full-Heusler TaFe₂Al was studied in hybrid DFT (HSE06), where its theoretical direct gap E_g,dir equals 1.789 eV.

Zr₂Mo₅CrN₈ (P2/m) was studied in vdW-DF2, where its mean atomic volume equals 11.2 Å^3/atom.

Within r2SCAN+D3(BJ), Cs2SiF6 (Fm-3m) (+2% uniaxial strain along [111], other dimensions held) is found to have a min. optical phonon freq. at Γ (imag. as negative) of 64.52 cm^-1, an ε_∞ (isotropic average) of 1.968, a mean long-wavelength refractive index of 1.403 and a n_e − n_o of 0.000. Measurements on unstrained Cs2SiF6 (Fm-3m) find a refractive index of 1.38 (at 589.3 nm).

Within MACE-MPA-0 (machine-learned potential), Mg₂ZnO₃ (C2/m) is found to have an energy relative to the Immm ordering of 0.144 meV/atom.

Within DFT-LDA, Ge₃Si (P3m1) ((0001)-plane biaxial strain: +0.75%) is found to have a mean atomic volume of 21.4 Å^3/atom.

Within DFT (r2SCAN), ZrMoRu₂N₂ (P4mm) is found to have a DOS near E_F (about ±0.2 eV) of 0.759 states/eV per atom.

Ga₃AlO₆ (Cm) was studied in SevenNet-0 (machine-learned potential), where its mean atomic volume equals 10.6 Å^3/atom.

wurtzite magnesium oxide (P6₃mc) (ε_biax = +2% in the (101̄0) plane, all other strains zero) was studied in GW (G0W0@PBE), where its theoretical direct gap E_g,dir equals 5.313 eV. Measurements on unstrained MgO (rock-salt, Fm-3m) find a band gap of 7.8 eV (approximate).

Within DFT-LDA, Li₂SeO₃ (Cc) (remark: doubtful) is found to have a theoretical band gap of 3.57 eV.

Within rev-vdW-DF2, MoReS₂Se₂ (P3m1) is found to have a DOS near E_F (about ±0.2 eV) of 0.515 states/eV per atom.

Within DFT (PBEsol), GeSi₃ (R3m) ((0001)-plane biaxial strain: -1.5%) is found to have a mean atomic volume of 20.6 Å^3/atom.

Within DFT (PBEsol), Al₃V₃As₈ (P6̄) is found to have a lattice parameter along the a axis of 9.866 Å, a lattice constant c of 3.742 Å, a density ρ of 4.385 g/cm3 and an avg. NN distance r_NN of 2.398 Å.